DFT results

Task: estimate the SCAN result for GaYSb2 (P3m1).
Answer: computed smallest direct gap 0.311 eV

Task: estimate the PET-OMAD-S (machine-learned potential) result for TaNb2N3 (No. 164).
Answer: formation energy -1.16 eV/atom

Task: estimate the DFT-PBEsol result for In2PAs (No. 122) (+1% uniaxial strain along [001]).
Answer: energy relative to the unstrained cell 0.440 meV/atom and uniaxial stress, positive in tension 0.531 GPa

Task: estimate the DFT-r2SCAN result for Cu2ScAlO4 (C2/m) (+1% uniaxial strain along [010]).
Answer: electron effective mass 0.66 m_e

Task: estimate the LAK result for Al3Ni (No. 221).
Answer: density of states within about 0.2 eV of the Fermi level 0.477 states/eV per atom and mean Fermi velocity 6.890 10⁵ m/s

Q: What does PBE+U give for Bi2Fe2Ni2O9 (No. 14)?
A: The volume is 13.8 Å³/atom.

Q: What does DFT-PBE give for LaPd2P2 (No. 139)?
A: The density of states within about 0.2 eV of the Fermi level is 0.312 states/eV per atom.

Task: estimate the DFT (LDA) result for CdAlS2Cl (No. 10).
Answer: computed smallest direct gap 1.562 eV

Q: What does DFT-PBEsol give for ScN (scandium nitride) (No. 216) (on the lattice of InN)?
A: The Poisson's ratio (Hill average) is 0.287, the longitudinal speed of sound in a polycrystal is 7.186 km/s, the transverse speed of sound in a polycrystal is 3.927 km/s and the elastic Debye temperature is 519.6 K.
Experiment gives unstrained ScN (Fm-3m) a Debye temperature of 721 K.

Task: estimate the revTPSS result for Ti (titanium) (No. 229) (remark: doubtful: the cell is unstable against strain in DFT).
Answer: elastic constant C11 104.6 GPa, elastic constant C12 126.3 GPa and elastic constant C44 46.19 GPa

Q: What does PBEsol0 give for Hg2STe (No. 115)?
A: The computed band gap is 0.57 eV.

Task: estimate the PBE+D3(BJ) result for CaHg2SnO5 (No. 156).
Answer: formation energy -1.08 eV/atom

Q: What does DFT (LDA) give for pyrophanite (MnTiO3) (R-3)?
A: The hole mass (harmonic mean over directions) is 2.549 m_e and the largest spin moment on one atom is 4.571 μB.
In the lab, it shows an ordered moment of 4.6 μB (for Mn, neutron diffraction).

Task: estimate the PW91 result for a sheet of PtO2 (+1.6% biaxial strain in its plane).
Answer: ionization potential 7.18 eV

Task: estimate the LAK result for Co2NiCu2 (No. 160).
Answer: computed band gap 0.00 eV

Task: estimate the DFT-PBEsol result for Th2N2BrCl (No. 11) (-3% biaxial strain in the (001) plane).
Answer: computed band gap 2.12 eV

Task: estimate the PBE+D3(BJ) result for PdBr2 (palladium bromide) (No. 15) (remark: without LO-TO splitting).
Answer: highest zone-center phonon 260 cm-1

Q: What does DFT-PBEsol give for TiNbSi4 (Amm2) (-1.5% uniaxial strain along [001])?
A: The lattice constant a is 3.588 Å, the lattice constant b is 3.535 Å, the lattice constant c is 13.38 Å, the density is 4.955 g/cm³, the mean distance to the nearest neighbour is 2.505 Å and the shortest distance from Ti to its first shell of neighbours is 2.567 Å.

Task: estimate the DFT-PBEsol result for BaSr2Ru3O9 (No. 123) (-0.5% biaxial strain in the (100) plane).
Answer: spin polarisation near the Fermi level -0.18 % and mean in-plane stress, positive in tension -1.837 GPa

Q: What does DFT-PBEsol give for CrSe (chromium(II) selenide) (No. 225) (at 3 GPa)?
A: The volume is 17.2 Å³/atom.
Experimentally, CrSe (P63/mmc) at ambient pressure has a volume of 17.97 Å³/atom (diffraction).

Q: What does DFT-PBEsol give for YCo3B2 (P6/mmm)?
A: The density of states within about 0.2 eV of the Fermi level is 0.555 states/eV per atom.

Task: estimate the GFN1-xTB (tight binding) result for SiGe (No. 194).
Answer: longitudinal speed of sound in a polycrystal 5.803 km/s, transverse speed of sound in a polycrystal 2.795 km/s and elastic Debye temperature 353.2 K

Task: estimate the DFT-PBEsol result for KEuPd5Cu5 (No. 35) (+0.75% biaxial strain in the (001) plane).
Answer: largest spin moment on one atom 6.612 μB, energy relative to the unstrained cell 1.089 meV/atom and mean in-plane stress, positive in tension 1.268 GPa

Q: What does PET-OMat-S+D3(BJ) (machine-learned potential) give for zinc-blende AlP (F-43m) (+2.4% uniaxial strain along [110])?
A: The lowest optical phonon at the zone centre (negative if imaginary) is 434.4 cm⁻¹.

Q: What does DFT-PBE give for SiC (silicon carbide) (No. 194)?
A: The density of states within about 0.2 eV of the Fermi level is 0.104 states/eV per atom.

Q: What does DFT-PBE give for NaLiTa2O6 (No. 146) (+1.5% uniaxial strain along [1-100])?
A: The computed band gap is 3.24 eV.

Task: estimate the SevenNet-0+D3(BJ) (machine-learned potential) result for In4Se3S (No. 156) (+1% biaxial strain in the (0001) plane).
Answer: volume 29.3 Å³/atom

Q: What does DFT-PBE give for MgAl2ZrO6 (No. 155) (at 1.5 GPa)?
A: The computed band gap is 3.75 eV.

Q: What does DFT-PBE give for Zn4SSeTe2 (No. 10)?
A: The formation energy is -0.27 eV/atom.

Task: estimate the DFT-PBE result for a freestanding sheet of C (carbon) (-1.2% biaxial strain in its plane).
Answer: energy relative to the unstrained cell 10.09 meV/atom and mean in-plane stress, positive in tension -5.233 N/m

Q: What does RPBE give for RbAs (P212121) (at 3 GPa)?
A: The computed band gap is 0.91 eV.

Q: What does DFT-PBE give for SnGeO4 (I-4) (on the lattice of SnSiO4)?
A: The mean distance to the nearest neighbour is 1.802 Å and the mean distance from the Ge site to its 4 nearest neighbours is 1.769 Å.